According to LDA, CuAlCl2Br2 (space group Cm, monoclinic) ([010] axis strained uniaxially by +1%) has a total energy per atom referenced to zero strain of 0.554 meV per atom and an axial stress under uniaxial loading (tensile positive) of 0.807 GPa.
At the PBE+U level, Gd11Ni4Ag9 (space group Cmmm, orthorhombic) shows a cell volume per atom of 23 Å3/atom.
At the r2SCAN level, In2Ga5AlN8 (space group P3m1) (remark: doubtful: it includes the strain energy of another functional's geometry) shows an enthalpy of formation of -0.5 eV/atom.
At the PBE level, BeV2In2 (space group Cmce) shows a net magnetic moment μ of 0.0 Bohr magnetons per atom.
In the lab, unstrained BN (h-BN, P63/mmc) shows a band gap of 6.1 eV. At the rev-vdW-DF2 level, h-BN (space group P63/mmc, hexagonal) ([1-100] axis strained uniaxially by +1.5%) shows a calculated VBM–CBM gap of 3.4 eV.
According to PBEsol, TiNbCo4Al2 (space group P4/mmm, tetragonal) (remark: doubtful: it includes the strain energy of another functional's geometry) has an enthalpy of formation of -0.5 eV/atom.
At the PBE level, SnAl7 (space group P4/mmm, tetragonal) shows an enthalpy of formation of 0.1 eV/atom.
According to PET-OMat-S (machine-learned potential), A15 Ti3Ir has an enthalpy of formation of -0.6 eV/atom.
At the PBEsol level, Th3Si2 (space group P4/mbm, tetragonal) shows a lowest optical phonon frequency at Γ (imaginary shown as negative) of 64.38 cm-1.
At the r2SCAN level, CdSnO2 (space group P4/nmm, tetragonal) (remark: doubtful: it includes the strain energy of another functional's geometry) shows an enthalpy of formation of -1.1 eV/atom.
According to WC, Zn3MoN4 (space group Pmc21, orthorhombic) has an enthalpy of formation of -0.3 eV/atom.
Experiment gives PbAs2S4 (Pnma) a = 7.89, b = 4.19, c = 19.62 Å (diffraction, on the paper's own axes). Experiment gives PbAs2S4 (sartorite, P21/c) at ambient pressure a density of 5.05 g/cm³ (calculated from X-ray cell). At the PBE level, PbAs2S4 (space group Pnma, orthorhombic) (at 1.5 gigapascals) shows a cell length a of 9.129 angstrom, a lattice parameter b of 3.735 angstrom, a c lattice constant of 18.22 angstrom, a mass per unit volume of 5.189 g/cm3, an average nearest-neighbor distance ⟨dNN⟩ of 2.435 angstrom and a shortest As–X distance (X in the first shell) of 2.285 angstrom.